[PBE] Ni6MnO8 (R-3m, rhombohedral): lattice constant a = 5.895 Å, lattice constant c = 14.37 Å, density = 6.165 g/cm³, mean distance to the nearest neighbour = 2.000 Å
[PBE] ZnSe, (111) biaxial strain, ε = +3%: energy relative to the unstrained cell = 14.21 meV/atom, mean in-plane stress, positive in tension = 3.188 GPa
[SevenNet-l3i5 (machine-learned potential)] In2O3 (Pbcn): volume = 12.9 Å³ per atom [observed: In2O3 (R-3c): volume 12.61 Å³/atom (diffraction)]
[PBEsol] Li2BaSrF6 (P4/mmm, tetragonal): energy of formation = -3.51 eV per atom
[rev-vdW-DF2] CdPbSSe (R3m, rhombohedral), (10-10) biaxial strain, ε = +2%: energy relative to the unstrained cell = 5.171 meV/atom, mean in-plane stress, positive in tension = 1.608 GPa
[PBE] Ni: volume = 10.9 Å³ per atom [observed: volume 10.94 Å³/atom (diffraction)]
[r2SCAN+rVV10] Ge2SbInTe5 (P3m1, trigonal), (0001) biaxial strain, ε = +1.2%: lattice constant a = 4.289 Å, lattice constant c = 33.60 Å, density = 6.327 g/cm³, mean distance to the nearest neighbour = 2.925 Å, shortest distance from Sb to its first shell of neighbours = 2.980 Å, longest distance from Sb to its first shell of neighbours = 3.231 Å [observed: unstrained Ge2SbInTe5 (trigonal, P-3m1): density 6.4356 g/cm³ (X-ray density from lattice parameters)]
[PET-OMat-S (machine-learned potential)] WPdGe2 (P21): bulk modulus = 152 GPa
[GLLB-SC] ScGe2SbSe5 (P3m1): hole mass (harmonic mean over directions) = 0.469 m_e
[PBEsol] LiBr (Fm-3m), on the lattice of LiCl (remark: without LO-TO splitting): top optical phonon = 302 cm⁻¹ [observed: LiBr (NaCl structure, Fm-3m): zone-centre TO phonon 179 cm⁻¹ (film, 200 K, infrared transmission)]
[PET-OMat-S (machine-learned potential)] VMoP2 (P3m1, trigonal): volume = 13.9 Å³ per atom
[PBE] Cd2Ag3In3 (P-6m2, hexagonal): density = 8.474 g/cm³, mean distance to the nearest neighbour = 3.003 Å, lattice constant a = 6.551 Å, lattice constant c = 4.708 Å, mean distance from the Cd site to its 12 nearest neighbours = 3.144 Å